{"compound": "Sc3IrO6", "space_group": "R-3", "method": "HSE06", "calculated band gap [eV]": 3.87}
{"compound": "Ga6Al2P5Sb3", "space_group": "R3m, #160", "system": "(11-20) in-plane biaxial strain of +1.6%", "method": "PET-OMAD-S (machine-learned potential)", "energy relative to the unstrained cell [meV/atom]": 4.660, "mean in-plane stress, positive in tension [GPa]": 1.969}
{"compound": "MgSnP2O8", "space_group": "C2/m, #12", "method": "r²SCAN-L", "remark": "doubtful", "hole mass (harmonic mean over directions) [m_e]": 2.120}
{"compound": "Fe5Pt6Ni", "space_group": "Cmmm, #65", "method": "r2SCAN", "density of states within about 0.4 eV of the Fermi level [states/eV per atom]": 0.607, "spin polarisation near the Fermi level [%]": -56.12, "largest spin moment on one atom [μB]": 3.396}
{"compound": "NiTiSb2O8", "space_group": "Cmmm, #65", "method": "HSE06", "largest spin moment on one atom [μB]": 1.739}
{"compound": "Pd3O8", "space_group": "R-3, #148", "system": "lattice fixed to that of Ni3O8", "method": "PBEsol", "calculated band gap [eV]": 0.00}
{"compound": "TiPtS4", "space_group": "P2/m", "method": "PET-OMat-S (machine-learned potential)", "remark": "doubtful: it includes the strain energy of another functional's geometry", "energy of formation [eV/atom]": -0.75}
{"compound": "GeO", "space_group": "Cmce", "method": "LDA", "hole mass (harmonic mean over directions) [m_e]": 1.008}
{"compound": "Hf3ZrO8", "space_group": "I-42m", "system": "+2% biaxial strain in the (001) plane, other dimensions held", "method": "LAK", "remark": "doubtful", "mean electron mass [m_e]": 0.91}
{"compound": "face-centered cubic argon", "system": "under 8 GPa", "experimental value": "Ar (Fm-3m) at ambient pressure: band gap = 14.15 eV", "method": "rVV10", "calculated smallest direct gap [eV]": 9.277}
{"compound": "Sc2Cu9Ga", "space_group": "P4/mmm", "system": "on the lattice of Sc2Co9Ga", "method": "MACE-MPA-0 (machine-learned potential)", "elastic constant C44 [GPa]": 74.27, "Poisson's ratio (Hill average)": 0.386, "longitudinal speed of sound in a polycrystal [km/s]": 5.563, "transverse speed of sound in a polycrystal [km/s]": 2.400, "elastic Debye temperature [K]": 348.1}
{"compound": "Mg4S2SeTe", "space_group": "P3m1", "system": "+1% biaxial strain in the (0001) plane", "method": "PBEsol", "strain normal to the (0001) plane [%]": -1.157}